DFT results

1. MgLaCuP<sub>2</sub> (P3m1, No. 156), -0.8% biaxial strain in the (11-20) plane: GGA-PBEsol (remark: doubtful) direction-averaged optical dielectric constant 14.53, directionally averaged long-wavelength refractive index 3.812
2. VRh7 (Fm-3m): GGA-PBEsol lowest optical phonon frequency at Γ (imaginary shown as negative) 101.8 cm^-1
3. Cu (R-3m, No. 166): r²SCAN density of electronic states g(E) within roughly 0.2 eV on either side of the Fermi level 0.289 states/eV per atom, mean Fermi speed 10.64 10⁵ m/s, direction-averaged Drude plasma frequency 8.879 eV, basal-plane Drude plasma energy ħω_p 8.836 eV, intraband plasma energy for polarisation parallel to the c axis 8.963 eV, direction-averaged resistivity scaling figure of merit (ρ<sub>0λ</sub>) 6.854 10⁻¹⁶ Ω m² [experiment: Cu (Fm-3m): plasma energy = 8.4 eV (300 K, infrared Drude fit), plasma energy = 8.8 eV (Drude fit to optical data), plasma energy = 9 eV (approximate, Drude plasma energy)]
4. F (I4/m): rVV10 (remark: without LO-TO splitting) highest Γ-point phonon frequency 927 cm^-1
5. NaYSSe (R3m, No. 160): LAK calculated band gap 2.63 eV
6. ScSbSe<sub>3</sub> (P2<sub>1</sub>/m, No. 11), -1% uniaxial strain along [100]: r2SCAN+D3(BJ) lowest optical phonon frequency at Γ (imaginary shown as negative) 52.05 cm^-1
7. PtAgCu<sub>2</sub> (I4/mmm, No. 139): HSE (remark: doubtful: it includes the strain energy of another functional's geometry) formation energy -0.09 eV per atom
8. B1 BaO, -1.2% biaxial strain in the (001) plane: r²SCAN volume 21.0 A^3/atom
9. MgZnPbSnSe<sub>4</sub> (P2/m, No. 10): GGA-PBEsol formation energy -0.62 eV per atom
10. BaMgOPo (P63mc), +3% biaxial strain in the (0001) plane, other dimensions held: GGA-PBEsol calculated band gap 1.70 eV
11. InPS<sub>3</sub>Se (P1, No. 1), -1.5% uniaxial strain along [001]: GGA-PBEsol lowest optical phonon frequency at Γ (imaginary shown as negative) 62.23 cm^-1, direction-averaged optical dielectric constant 6.512, directionally averaged long-wavelength refractive index 2.552
12. MgK<sub>2</sub>ZnH<sub>2</sub>F<sub>4</sub> (I4/mmm, No. 139): B3LYP shear modulus (VRH average) 24.35 GPa, isotropic Young's modulus in the Voigt–Reuss–Hill (VRH) scheme 58.97 GPa, frequency of the highest optical mode at Γ in the computed cell 1770 cm^-1, Poisson's ratio from the Hill-averaged bulk and shear moduli 0.211, polycrystalline P-wave velocity 4.748 km/s, isotropic aggregate V<sub>S</sub> 2.873 km/s
13. VAu<sub>5</sub> (P2/m, No. 10): vdW-DF2 density of electronic states g(E) within roughly 0.4 eV on either side of the Fermi level 0.655 states/eV per atom, maximum atom-resolved spin moment 2.317 μ_B
14. AgTaWMo (Pmmm, No. 47): r²SCAN volume 16.5 A^3/atom
15. LaSc<sub>4</sub> (I4/mmm, No. 139), +2.4% uniaxial strain along [001], other dimensions held: GGA-PBEsol calculated band gap 0.00 eV
16. In<sub>3</sub>Ga<sub>3</sub>SeS<sub>2</sub>Te<sub>3</sub> (P1, No. 1): HSE12 calculated smallest valence-to-conduction band gap at the same k-point 1.686 eV